DFT results

According to DFT-r2SCAN, Cu<sub>6</sub>TaO<sub>8</sub> [I422] has a formation energy from the elements of -1.16 eV/atom.
According to r2SCAN+rVV10, K<sub>3</sub>Pu<sub>3</sub>TeS<sub>8</sub> [R-3m] has a formation energy from the elements of -1.57 eV/atom.
At the DFT-r2SCAN level, Ag7Se3F [Cm] shows a formation energy from the elements of -0.27 eV/atom.
At the DFT-r2SCAN level, TbNiGa [Pnma] shows a formation energy from the elements of -0.67 eV/atom.
At the DFT-r2SCAN level, CaAg3Ge2 [Immm] shows a formation energy from the elements of -0.15 eV/atom.
According to DFT-r2SCAN, ScZr<sub>2</sub>Ni<sub>4</sub>Si<sub>4</sub> [Immm] has a formation energy from the elements of -0.89 eV/atom.
At the r2SCAN+U+rVV10 level, CsLiMnCl<sub>6</sub> [P312] shows a formation energy from the elements of -1.52 eV/atom.
According to DFT-r2SCAN, Ta<sub>2</sub>Ru<sub>3</sub>Ge [P4/mmm] has a formation energy from the elements of -0.33 eV/atom.
According to DFT-r2SCAN, Sc2PdAl8 [P4/mmm] has a formation energy from the elements of -0.53 eV/atom.
At the DFT-r2SCAN level, Ca<sub>3</sub>Au<sub>7</sub>Si<sub>2</sub> [P2/m] shows a formation energy from the elements of -0.61 eV/atom.
According to DFT-r2SCAN, Sr4AgSn [C2/c] has a formation energy from the elements of -0.39 eV/atom.
According to r2SCAN+U, TlScPuBr<sub>6</sub> [P-31c] has a formation energy from the elements of -1.73 eV/atom.
According to r2SCAN+rVV10, C26H10F2N4S2 [P-1] has a formation energy from the elements of 0.08 eV/atom.
According to DFT-r2SCAN, CoMn2Se4 [C2/m] has a formation energy from the elements of -0.61 eV/atom.
At the DFT-r2SCAN level, Ca2LaMg [I4/mmm] shows a formation energy from the elements of -0.04 eV/atom.
At the DFT-r2SCAN level, Mg<sub>12</sub>Zn<sub>6</sub>Ga [R-3] shows a formation energy from the elements of -0.02 eV/atom.
According to r2SCAN+rVV10, Tl<sub>3</sub>YSb<sub>2</sub>Te<sub>6</sub> [C2/m] has a formation energy from the elements of -0.57 eV/atom.
At the DFT-r2SCAN level, Na<sub>3</sub>SrB<sub>5</sub>O<sub>10</sub> [P-1] shows a formation energy from the elements of -2.62 eV/atom.
At the DFT-r2SCAN level, NaMn<sub>5</sub>S<sub>8</sub> [P1] shows a formation energy from the elements of -0.95 eV/atom.
At the DFT-r2SCAN level, Sc<sub>2</sub>Zr<sub>2</sub>Co<sub>2</sub>In<sub>5</sub> [P2/m] shows a formation energy from the elements of -0.43 eV/atom.
At the DFT-r2SCAN level, Sr<sub>4</sub>Ir [I4<sub>1</sub>/amd] shows a formation energy from the elements of -0.17 eV/atom.
At the DFT-r2SCAN level, Zr<sub>6</sub>Al<sub>2</sub>P [P-62m] shows a formation energy from the elements of -0.67 eV/atom.
At the r2SCAN+rVV10 level, Na₂Pb₃S₆U [C2/m] shows a formation energy from the elements of -1.17 eV/atom.
In experiments on PbTe (Fm-3m), the formation enthalpy is -70.6 kJ/mol (at 298 K). According to r2SCAN+rVV10, lead(II) telluride (PbTe) [I4/mmm] has a formation energy from the elements of -0.38 eV/atom.
At the DFT-r2SCAN level, Ba<sub>6</sub>Cu<sub>2</sub>Zn [Immm] shows a formation energy from the elements of 0.00 eV/atom.
According to DFT-r2SCAN, CuAuIn<sub>2</sub>S<sub>4</sub> [Fmm2] has a formation energy from the elements of -0.54 eV/atom.
According to r2SCAN+rVV10, BaAtCl [Pnma] has a formation energy from the elements of -2.47 eV/atom.
At the DFT-r2SCAN level, Ta<sub>3</sub>Rh [Pm-3n] shows a formation energy from the elements of -0.36 eV/atom.
According to DFT-r2SCAN, FeNi<sub>4</sub>Zn [C2/m] has a formation energy from the elements of -0.07 eV/atom.
According to r2SCAN+rVV10, Th<sub>2</sub>CBr<sub>3</sub> [C2/m] has a formation energy from the elements of -1.53 eV/atom.
At the DFT-r2SCAN level, Ag<sub>3</sub>Bi<sub>3</sub>ZrS<sub>8</sub> [R-3m] shows a formation energy from the elements of -0.60 eV/atom.
According to r2SCAN+rVV10, RbLiThS<sub>3</sub> [Cmcm] has a formation energy from the elements of -1.95 eV/atom.